Compound, Symmetry, Case, Functional, Remark, Result, experiment
Pt1 Re3 S4 Te4, R3m, -, GGA-PBEsol, -, cell volume per atom 22.7 Å³/atom, -
intermetallic AgCu₂In₅, Cm, "-2.4% biaxial strain in (001), no Poisson relaxation", r2SCAN+SOC, -, calculated band gap 0.00 eV, -
MgCaSTe, Amm2, -, r²SCAN, -, electron band mass 0.25 m_0, -
1T-vanadium diselenide, P3̄m1, under 0.5 GPa pressure, optB88-vdW, -, compression modulus 40 GPa, "VSe2 (1T trigonal, P-3m1): bulk modulus = 46.5 GPa (300 K, high-pressure powder x-ray diffraction)"
Cs2CaPb2Te4, C2/m, -, PET-OMat-S (machine-learned potential), without LO-TO splitting, highest phonon wavenumber at q = 0 (without LO–TO splitting) 162 1/cm, -
Au2In2Sb, P3m1, at 3 GPa, BEEF-vdW, -, electronic DOS in a window of about ±0.2 eV centered on the Fermi energy 0.418 states/eV per atom, -
yttrium palladium antimonide YPd₂Sb, Fm3̄m, -, mBEEF, -, electronic DOS in a window of about ±0.2 eV centered on the Fermi energy 0.281 states/eV per atom; average vF 6.036 10⁵ m/s, -
barium neodymium manganese oxide BaNdMn₂O₅, P4/mmm, -, GGA-PBEsol, -, lattice parameter a 3.898 angstrom; lattice constant c 7.458 angstrom; density ρ 6.908 g/cm³; mean NN distance 2.110 angstrom, -
bcc argon, -, -, HSE06+D3, -, electron band mass 0.61 m_0, "Ar (solid, Fm-3m): electron mass = 0.45 m_e (from Wannier series of CH3I impurity, impurity exciton spectra)"
C26H12Br4GaS14, P21/m, -0.8% biaxial strain in the (001) plane, r²SCAN, -, calculated band gap 0.00 eV, -
LiAgCrO4, I-4, +1.2% uniaxial strain along [001], HSE, -, average lateral strain -0.541 %, -
Ba4Ga3Si, Pmm2, -, WC, doubtful: it includes the strain energy of another functional's geometry, formation enthalpy -0.48 eV per atom, -
intermetallic BaSn₅, P6/mmm, -, WC, -, calculated band gap 0.00 eV, "band gap = 0 eV (a metal, no gap)"
intermetallic IrAgNi₂Al₄, R3̄m, -, PET-OMat-S (machine-learned potential), -, cell volume per atom 13.6 Å³/atom, -
CdHg3S3Se, Amm2, -, PET-MAD-S 1.6 (machine-learned potential), -, formation enthalpy -0.37 eV per atom, -
rhenium iron rhodium germanide ReFeRhGe, F4̄3m, -, WC, -, formation enthalpy 0.24 eV per atom, -